| formula | space group | system | theory | remark | result | measured |
|---|---|---|---|---|---|---|
| triclinic NbLaO3 | P1 | - | r2SCAN | - | ΔEf -3.2 eV atom⁻¹ | - |
| hexagonal Nb2NiN3 | P6_3/mcm | - | r2SCAN | - | K0 296 GPa | - |
| YAs | F-43m | (110) surface | r2SCAN | - | surface energy 0.8 J/m² | - |
| monoclinic CuAg3F6 | P2_1/c | - | r2SCAN | - | modulus of rigidity 11 GPa; E-modulus 31 GPa | - |
| triclinic Mn8CoNi6O23F | P1 | - | HSE06 | - | ΔEf -1.6 eV atom⁻¹ | - |
| InGaSb4 | Cm | no spin | r2SCAN+rVV10 | - | ρ_calc 5.97 g/cc; cohesive energy Ec 2.92 eV atom⁻¹; density of states at the Fermi energy 0.048 per eV per atom | - |
| MnGe2 | I4/mcm | - | r2SCAN | - | ΔEf 0.1 eV atom⁻¹ | - |
| LiMnF4 | I41md | - | r2SCAN+U | not an altermagnet | current spin polarization P (maximized over direction) 0.00 %; maximum altermagnetic spin splitting 0.00 eV; avg. altermagnetic splitting ΔE_avg 0.000 eV | - |
| LiMgVO4 | Cmcm | - | r2SCAN+rVV10 | - | magnetic moment per atom 0.0 μB per atom | - |
| cubic Cu19Pt13 | Fm-3m | - | r2SCAN | - | modulus of rigidity 47 GPa; E-modulus 132 GPa | - |
| CuAlMo2N4 | R-3m | - | HSE06 | - | computed VBM–CBM gap 0.8 eV | - |
| InGeTe | R-3m | - | rev-vdW-DF2 | - | magnetic moment per atom 0.0 μB per atom | - |
| monoclinic V2AlLiS6 | C2 | (40-1) slab | r2SCAN+rVV10 | perhaps lowered by a distortion | surface energy 0.3 J/m² | - |
| rhombohedral TiMnO3 | R3c | - | the RPA on the spins' coupling (on r2SCAN+U's orbitals) | - | E_AFM − EFM (RPA) -19 meV per magnetic atom; exchange coupling J through a single anion (RPA) -3.2 meV | - |
| monoclinic Ru2HfTe6 | Pm | - | r2SCAN+rVV10 | - | computed VBM–CBM gap 0.0 eV | - |
| orthorhombic Fe2NiO4 | I2_12_12_1 | - | r2SCAN+U | - | modulus of rigidity 75 GPa; E-modulus 198 GPa | Fe2NiO4 (Fd-3m): shear modulus = 73.4 GPa (polycrystal, 298 K), Young's modulus = 180 GPa |
| cubic Sc2MnO4 | Fd-3m | - | r2SCAN+U | - | V/N 12 A^3/atom | - |
| ReSeS | F-43m | - | r2SCAN+rVV10 | - | ΔEf -0.4 eV atom⁻¹ | - |
| tetragonal Cr3S4 | I4_1/amd | - | r2SCAN+U | - | V/N 18 A^3/atom | Cr3S4 (C2/m): volume = 15.71 Å³/atom (diffraction) |
| monoclinic RuAlO4 | P2_1/c | - | r2SCAN | - | energy by which the lowest altermagnetic ordering is favored over its best non-AM competitor -7.2 meV per magnetic atom | - |
| monoclinic V2TaC2 | C2/m | - | r2SCAN | - | V/N 11 A^3/atom | - |
| rhombohedral Fe4LaSi2 | R-3m | - | r2SCAN | - | ΔEf -0.4 eV atom⁻¹ | - |
| tetragonal Mn4BaAs2Te2 | I4/mmm | - | r2SCAN+rVV10 | - | maximum on-site magnetic moment 3.98 Bohr magnetons; saturation magnetization 0.00 T; energetic preference for ferromagnetism over the lowest-lying alternative ordering -429 meV per magnetic atom | - |
| ZrPd4Pt | Cmmm | - | r2SCAN | - | computed VBM–CBM gap 0.0 eV | - |
| YZrAsS5 | P21 | - | r2SCAN+rVV10 | - | V/N 21 A^3/atom | - |
| TiCu3Si3 | C2/m | - | r2SCAN | - | magnetic moment per atom 0.0 μB per atom | - |
| triclinic Sb2SiSe5 | P-1 | - | HSE06+D3 | - | computed smallest direct gap 1.73 eV; ρ_calc 5.45 g/cc | - |
| C3N4 | P63/mmc | no spin | r2SCAN+rVV10 | - | ΔEf 0.3 eV atom⁻¹ | - |
| orthorhombic InCr2As3 | Pmn2_1 | - | r2SCAN+rVV10 | - | maximum on-site magnetic moment 3.09 Bohr magnetons; saturation magnetization 0.00 T; magnitude of the spin polarization at the Fermi level 0.00 %; energetic preference for ferromagnetism over the lowest-lying alternative ordering -77 meV per magnetic atom | - |
| rhombohedral InZnSbTe | R-3m | - | r2SCAN+rVV10 | - | modulus of rigidity 15 GPa; E-modulus 39 GPa | - |
| triclinic Sn2GaCoSb3 | P-1 | - | r2SCAN+rVV10 | - | magnetic moment per atom 0.0 μB per atom | - |
| Ba2Nb5O9 | P4/mmm | - | r2SCAN+DMFT at 600 K | - | magnetic-ion contribution to the states at the poorer edge of the DMFT gap (0 if there is no gap or a wide band sets it) 0.00 % | - |